First-principles data

When orthorhombic NiPtMo$_{2}$ in Pmmm (using the Fe$_{2}$PtNi cell parameters) is calculated with r2SCAN, the computed band gap is 0.0 eV. When B1 PbTe is calculated with PBEsol (remark: doubtful: it includes the strain energy of another functional's geometry), the heat of formation is -0.4 eV/atom. As measured, it has a formation enthalpy of -70.6 kJ/mol (at 298 K). We ran PBEsol on a two-dimensional crystal of BiPb$_{3}$Sb$_{5}$Te$_{12}$ and found that its conduction band minimum below the vacuum level is 4.4 eV. When monoclinic Zr$_{2}$HfN$_{3}$ in P2/m (-1.5% biaxial strain parallel to (001)) is calculated with PBE, the lattice parameter a is 5.530 Å, the unit cell dimension b is 3.185 Å, the cell length c is 8.043 Å, the density is 9.449 g/cm^3, the mean distance to the closest neighbouring atom is 2.262 Å and the min. N–1NN distance is 2.243 Å. We ran PBE+D3(BJ) on rhombohedral Bi$_{8}$Te$_{9}$ in R-3m and found that its heat of formation is -0.2 eV/atom. In experiments on Bi8Te9 (R-3m), the formation enthalpy is -286.9 kJ/mol, or -0.1749 eV/atom (powder, 298 K, EMF of concentration cells). When cubic Li3Bi in Fm-3m is calculated with MACE-MPA-0 (machine-learned potential) (remark: without LO-TO splitting), the highest optical phonon frequency at Γ is 320 cm⁻¹. When Sb2Se in P4/nmm is calculated with PBE+D3, the heat of formation is 0.1 eV/atom. We ran PBE on hexagonal RuZrC in P-62m and found that its lowest zone-centre optic mode frequency (negative when imaginary) is 127.5 cm⁻¹. When tetragonal ZrNiTl$_{2}$Te$_{4}$ in I-42m is calculated with PBEsol, the magnetization M is 0.1 Bohr magnetons per atom. When GaAlP2 in P3m1 (-0.75% uniaxial strain along [11-20]) is calculated with PET-OMat-S (machine-learned potential), the volume per atom is 21 Å³ per atom. When Al2SeS in R3m is calculated with GW (G₀W₀@PBE), the computed band gap is 2.2 eV. We ran WC on tetragonal MnHfSr$_{2}$O$_{6}$ in P4/mmm (remark: not the ground state; doubtful) and found that its density of states within about 0.2 eV of the Fermi energy is 0.161 states/eV per atom and its electron spin polarization in an energy window around E$_{F}$ is 85.08 %. When SnGeBi4Se8 in C2/m is calculated with rVV10, the Voigt–Reuss–Hill shear modulus is 23.43 GPa, the VRH-averaged elastic modulus E is 58.75 GPa and the VRH Poisson's ratio is 0.253. We ran r2SCAN on Sc2In3Al2N7 in R3m and found that its CBM effective mass is 0.58 m₀. We ran PBE on a two-dimensional crystal of VAlS$_{4}$ and found that its work function Φ is 5.9 eV. When orthorhombic CoScH$_{2}$ in Pmmm is calculated with PBEsol, the volume per atom is 9 Å³ per atom. We ran PBE+D3(BJ) on monoclinic MoSSe in Cm (+0.5% biaxial strain parallel to (100)) and found that its volume per atom is 19 Å³ per atom. We ran GFN1-xTB (tight binding) on γ-CuI in F-43m and found that its volume per atom is 30 Å³ per atom. Experiment gives it a volume of 27.74 Å³/atom (diffraction). We ran PBE+U on trigonal VHgAg$_{5}$O$_{6}$ in P-31c and found that its lattice parameter a is 5.911 Å and its cell length c is 12.31 Å. When trigonal FePd in P-3m1 is calculated with PBEsol, the density of states within about 0.2 eV of the Fermi energy is 1.025 states/eV per atom, the mean Fermi speed is 2.943 10⁵ m/s, the electron spin polarization in an energy window around E$_{F}$ is -67.94 % and the largest atomic spin magnetic moment is 2.796 μB. When FePd (CuAu (L1_0) type, ordered, P4/mmm) is measured, the ordered moment is 2.9 μB (for Fe, extrapolated to 0 K, neutron diffraction and magnetization). When monoclinic SiGe$_{5}$N$_{8}$ in Cc (-1.6% biaxial strain parallel to (001)) is calculated with HSE06, the computed lowest direct band-gap energy E$_{dir}$ is 4.636 eV. When monoclinic PtTi$_{6}$ZrSi$_{8}$ in Pm is calculated with r2SCAN, the density of states within about 0.4 eV of the Fermi energy is 0.478 states/eV per atom. When Cu2WS2Se2 in Fmm2 (-0.8% uniaxial strain along [010]) is calculated with PBE+D3(BJ), the energy difference ΔE with respect to the unstrained lattice is 0.304 meV per atom and the uniaxial stress (tension positive) is -0.510 GPa. When LaAu3GeAl in P2/m is calculated with PET-OMat-S (machine-learned potential), the volume per atom is 21 Å³ per atom.